DFT results

crystal; space group; theory; average volume per atom [Å3/atom]; measured
KTlCl2; No. 123; optB86b-vdW; 27.0; -
Li2MgSiS4; No. 62; DFT-r2SCAN; 22.6; -
Cs4CdP2; No. 12; r²SCAN+rVV10; 43.7; -
SbOCl; No. 40; r²SCAN+D4; 23.2; SbOCl (P21/c): volume 22.66 Å³/atom (diffraction)
YRu2B2; No. 180; DFT-r2SCAN; 14.4; -
Y3Pd9B2; No. 123; DFT-r2SCAN; 16.1; -
LaPaO4; No. 166; DFT-r2SCAN; 14.2; -
YZr3S6; No. 12; DFT-r2SCAN; 22.1; -